Calculated properties

With PBEsol, we obtain for Zn3SeTe2 (I-4m2) (+2.4% uniaxial strain along [001]) a calculated band gap of 0.94 eV. With SCAN, we obtain for Ti5HfC3N3 (Cm) a calculated band gap of 0.00 eV. Calculations on Ga3InAs2Sb2 (Cmm2) with PBE yield a calculated band gap of 0.00 eV. With LDA, we obtain for CdCl2-type NiCl2 (R-3m) a calculated band gap of 0.54 eV. Experiment gives NiCl2 (R-3m) a band gap of 4.7 eV (single crystal, 100 K, photoconductivity). Calculations on Hf2Sn2S7Se (Cm) (-1% biaxial strain in the (001) plane) with HSE06@PBE yield a calculated band gap of 0.83 eV. With r²SCAN+rVV10, we obtain for ReMo3S8 (P-6m2) a calculated band gap of 0.00 eV. With HSE06@PBE, we obtain for Hf2SrBaO6 (P4/mmm) (+3% biaxial (001) strain at constant perpendicular cell length) a calculated band gap of 5.22 eV. With PBEsol, we obtain for W4CoNi (R-3m) (at 3 GPa) a calculated band gap of 0.00 eV. Calculations on PbHfBiLiO6 (F-43m) (at p = 9 GPa) with HSE06 yield a calculated band gap of 2.29 eV. Calculations on SnSi2CGe2 (Imm2) with rSCAN yield a calculated band gap of 0.00 eV. With mBJ, we obtain for Te-I (+3% biaxial (0001) strain at constant perpendicular cell length) a calculated band gap of 0.30 eV. In the lab, unstrained Te (P3121) shows a band gap of 0.33 eV. Calculations on InNi2Nb (P4/mmm) with PBE yield a calculated band gap of 0.00 eV. Calculations on OsSe2 (Pa-3) (-3.6% biaxial (001) strain at constant perpendicular cell length) with r2SCAN yield a calculated band gap of 0.00 eV. Calculations on W2GeSi3 (Cmmm) (uniaxial [100] strain of -2%) with PBE yield a calculated band gap of 0.00 eV. With GW (G0W0 from PBE), we obtain for HfSSe (P3m1) (at p = 1 GPa) a calculated band gap of 1.18 eV. With PBE, we obtain for a free-standing 2D crystal of As4P3I3 (isotropic in-plane strain of +1%) a calculated band gap of 0.36 eV. With LDA, we obtain for Ga3Au (Amm2) a calculated band gap of 0.00 eV. With r²SCAN+rVV10, we obtain for TiZrCa2O6 (P4/mmm) (with the lattice vectors of Pb2ZrTiO6) a calculated band gap of 1.83 eV. With LDA, we obtain for Sn2GeSe6 (P-31m) a calculated band gap of 0.22 eV. With r2SCAN, we obtain for AlNaTe2 (I4/mcm) a calculated band gap of 1.68 eV. Calculations on a free-standing 2D crystal of WTe2 with HSE06 yield a calculated band gap of 1.53 eV. Calculations on SnTi2O6 (C222) with GW (G0W0 from PBEsol) yield a calculated band gap of 5.57 eV. Calculations on a free-standing 2D crystal of GeSnSe4 with HSE06+D3(BJ) yield a calculated band gap of 0.92 eV. Calculations on Zr2SrBaS6 (P-6m2) (at p = 8 GPa) with PBEsol yield a calculated band gap of 0.00 eV. With r2SCAN, we obtain for SnZrPb2O6 (Amm2) (-2% (100) biaxial strain) a calculated band gap of 3.26 eV. With PBE0@PBE, we obtain for Ga2InN3 (Cm) (+2% (100) biaxial strain) a calculated band gap of 1.92 eV. Calculations on t-HfO2 (-1% (001) biaxial strain) with HSE06@PBE yield a calculated band gap of 6.45 eV. Experimentally, unstrained HfO2 (phase not stated) has a band gap of 5.65 eV (300 K). Calculations on zinc-blende SiGe (F-43m) (-0.8% biaxial strain in the (110) plane) with PBE yield a calculated band gap of 0.51 eV. In the lab, Si0.5Ge0.5 (alloy, amorphous) shows an optical gap of 1.45 eV (film, hydrogenated a-Si,Ge:H, about 50 at.% Ge, glow discharge, Tauc plot). Calculations on Ti2NiHfSi4 (P4/mmm) with optB88-vdW yield a calculated band gap of 0.00 eV. With GW (G0W0 from PBE), we obtain for SnPtS4 (P2/m) (+2% biaxial strain in the (001) plane) a calculated band gap of 1.63 eV. Calculations on ZnCdO2 (Pmc21) with B3LYP yield a calculated band gap of 1.95 eV. With HSE06, we obtain for TiMnO3-I (-1.5% (0001) biaxial strain) a calculated band gap of 2.95 eV.